Formula  Space group  Case  Method  Remark  Result  expt.
TaW2CN2  P-6m2, no. 187  -  rSCAN  -  DOS within ~0.2 eV of EF 0.293 states/eV per atom  -
Zr2Ge2TeO  P4mm, no. 99  -  MACE-MPA-0 (machine-learned potential)  without LO-TO splitting  highest Γ-point phonon frequency 296 cm-1  -
CaZn2P2  P-3m1, no. 164  -  WC  -  calculated lowest direct bandgap 0.999 eV  -
Hf2ZrTi2N5  Imm2, no. 44  -  PET-OMAD-S (machine-learned potential)  -  enthalpy of formation -1.92 eV per atom  -
NiFe  P-6m2, no. 187  +1.5% [1-100]/[0001] shear strain  TPSS  -  DOS within ~0.2 eV of EF 0.831 states/eV per atom; Fermi-surface average of vF 3.403 10⁵ m/s; spin polarisation of the electronic states near the Fermi level -55.22 %; max. atomic spin moment ms 2.456 μB  unstrained NiFe (alloy, Fm-3m): ordered moment = 2.6 μB (for Fe, neutron diffuse scattering)
LuTaP2Cl2  R-3m, no. 166  -  PET-OMat-S (machine-learned potential)  -  bulk modulus K 56 GPa  -
Ag2TaNbO6  R3, no. 146  (0001) in-plane biaxial strain of +4.5%  DFT (PBEsol)  -  unit-cell parameter a 5.726 Å; cell parameter along the c axis 13.19 Å; calculated density 7.792 g cm⁻³; mean nearest-neighbour (NN) spacing 2.052 Å; minimum first-shell distance around Nb 1.925 Å; longest Nb–X distance (X = first-shell neighbor) 2.103 Å  -
IrCoNi2Si8  P4mm  -  PW91  -  DOS within ~0.4 eV of EF 0.232 states/eV per atom  -
PtMg2  Fm-3m  -  DFT (PBEsol)  -  elastic modulus C44 23.05 GPa  -
YInGa2O6  P-3m1, no. 164  -  GW (G₀W₀@PBE)  -  calculated lowest direct bandgap 3.686 eV  -
SrAgAs  P63/mmc, no. 194  -2.4% [1-100] uniaxial strain  DFT-LDA  -  average volume per atom 23.0 A^3/atom  unstrained SrAgAs (P63/mmc): volume = 24.55 Å³/atom (diffraction)
MoReSn2S8  P3m1, no. 156  +3% biaxial (0001) strain at constant perpendicular cell length  PBE+D3(BJ)  -  mean nearest-neighbour (NN) spacing 2.530 Å; minimum first-shell distance around Re 2.448 Å; longest Re–X distance (X = first-shell neighbor) 2.449 Å  -
Ge3CdS2Te2  P4/mmm, no. 123  -  DFT (PBE)  -  average volume per atom 24.4 A^3/atom  -
Zn5SSe2Te2  Imm2, no. 44  -0.8% [100] uniaxial strain  DFT (r2SCAN)  -  hole effective mass (harmonic mean over directions) 0.283 mₑ; energy relative to the unstrained structure 0.430 meV atom⁻¹; axial stress under uniaxial loading (tensile positive) -0.652 GPa  -
ordered AlSe0.5S0.5  P-6m2, no. 187  -  PBE+D3(BJ)  -  average volume per atom 23.0 A^3/atom  -
SrCo9Pb2  P4/mbm, no. 127  -  DFT (PBE)  -  max. atomic spin moment ms 1.640 μB  -